* CsCl-type HfRu, uniaxial strain ∥ [111]: -1.5%: r2SCAN meta-GGA cell volume per atom 16.7 Å^3/atom [observed: unstrained HfRu (Pm-3m): volume 16.90 Å³/atom (diffraction)]
* Ni₂CuSe₆ (space group C2/m, no. 12): DFT (PBEsol) (remark: without LO-TO splitting) maximum zone-center phonon frequency (no LO-TO splitting) 266 cm⁻¹
* Al₂TiO₅ (dialuminium titanium pentaoxide) (space group Pnnm, no. 58), pressurized to 5 GPa: r2SCAN meta-GGA cell volume per atom 11.3 Å^3/atom
* In₄Al₂P₅As (space group P3m1, no. 156), (0001)-plane biaxial strain: -0.8%: r2SCAN meta-GGA theoretical Eg 1.23 eV
* RbKP6 (space group P4/nbm): DFT-LDA (remark: doubtful: it includes the strain energy of another functional's geometry) E_f 0.20 eV/atom
* Ru₄AgPt₃Al₈ (space group I4/mmm, no. 139): PET-OMat-S (machine-learned potential) cell volume per atom 14.1 Å^3/atom
* Au₃Cu (space group Pm3̄m, no. 221), (111)-plane biaxial strain: -1%: EAM (force field) energy relative to the unstrained structure 2.291 meV atom⁻¹, mean biaxial stress (tension positive) -2.447 GPa
* PdCr2Te4 (space group C2/m): r2SCAN meta-GGA (remark: not the ground state) near-Fermi-level density of states (DOS, window half-width ≈ 0.2 eV) 0.456 states/eV per atom, spin polarization near the Fermi level 2.63 %, maximum local spin moment 3.368 μ_B
* InGaAsSb (space group P3m1, no. 156): r2SCAN meta-GGA cell volume per atom 28.9 Å^3/atom
* A15 Cr₃Ru: HSEsol compression modulus 318 GPa
* NbSe₂Cl₂, 2D sheet, uniaxial strain εyy = -2%, y in-plane and ⊥ shortest lattice vector: DFT-LDA conduction band minimum below the vacuum level 4.32 eV
* HfSnS2Te2 (space group P-3m1): r2SCAN-L near-Fermi-level density of states (DOS, window half-width ≈ 0.2 eV) 0.176 states/eV per atom